MgCdCuZn3O6 (space group P3); r²SCAN+D3(BJ); calculated band-gap energy 0.00 eV
W2SeTe3 (space group P21/m), two-dimensional crystal, thickness 1 layer; vdW-DF2; calculated band-gap energy 0.87 eV
HfTiTa2Ge2 (space group I4mm); BEEF-vdW; calculated band-gap energy 0.00 eV
Sr2V2O7 (space group C2/m), (110) surface, 17.6 Å film; HISS+SOC; calculated band-gap energy 5.70 eV; vs measured: bulk Sr2V2O7 (P-1): band gap 2.97 eV (powder, UV-visible absorption edge)
Ra2PbTeO6 (space group Fm-3m); HISS; calculated band-gap energy 3.33 eV
NbV2 (space group P63/mmc), (10-10) slab, film thickness 4.4 Å; HSE06; calculated band-gap energy 0.00 eV
KHSe (space group Cc); HSE06; calculated band-gap energy 3.63 eV
Fe3Ge (space group Fm-3m), (110) slab, film thickness 4.0 Å; PBEsol+DMFT; calculated band-gap energy 0.00 eV
double perovskite Ca2ScSbO6, (010) slab, film thickness 5.6 Å; HSE06; calculated band-gap energy 4.10 eV
FeMn3Co2Pt4 (space group Amm2); BEEF-vdW (remark: not the ground state); calculated band-gap energy 0.00 eV
Y4AgAl3 (space group P4/mmm); r²SCAN+SOC; calculated band-gap energy 0.00 eV
Cd2ZnSe3 (space group Cmc21), (110) slab, film thickness 12.3 Å; r2SCAN; calculated band-gap energy 1.85 eV; vs measured: bulk Cd2ZnSe3 (alloy, P63mc): band gap 1.99 eV (295 K, photoluminescence)